First-principles data

InAl3P4 (#115)
functional: PBE0-1/3
calculated E_g: 3.34 eV

NaH2N (Pmmn)
functional: HSE06
calculated E_g: 3.48 eV

Li2H6PtO6 (#147)
functional: B1WC
calculated E_g: 4.37 eV

AgInGeSe4 (#82), +0.5% uniaxial deformation along [001]
functional: HSE06
calculated E_g: 1.90 eV
observed: unstrained AgInGeSe4 (tetragonal): band gap 1.58 eV

LaIrPt (#74), in the unit cell of LaIrNi
functional: HSEsol
calculated E_g: 0.00 eV

K2SO3 (dipotassium sulfite) (#164)
functional: GW (G0W0 from HSE06)
calculated E_g: 8.31 eV

CaLa2Ga3 (#123), +1.2% uniaxial deformation along [001]
functional: HSE06
calculated E_g: 0.00 eV

MgAgCl3 (#162)
functional: r2SCAN+D4
calculated E_g: 3.70 eV

Ga3NAs2 (#156)
functional: HSEsol
calculated E_g: 0.00 eV

PbZn3Te4 (#215)
functional: HSE06
calculated E_g: 0.56 eV

Ga2AlBP4 (#111)
functional: GW (G0W0 from r2SCAN)
calculated E_g: 1.77 eV

Li2BeGeSe4 (#82)
functional: TM
calculated E_g: 2.07 eV

In2GaP2Sb (#119), under 2 GPa
functional: evGW0@r2SCAN
calculated E_g: 1.03 eV

MgZn3Te4 (#6)
functional: HSE06
calculated E_g: 2.21 eV
observed: MgZn3Te4 (alloy, F-43m): band gap 2.4 eV (UV-vis-NIR transmittance)

Ti4AgZn (P4/mmm)
functional: TPSS
calculated E_g: 0.00 eV

MgSc2CSb (#123)
functional: HSE06
calculated E_g: 0.00 eV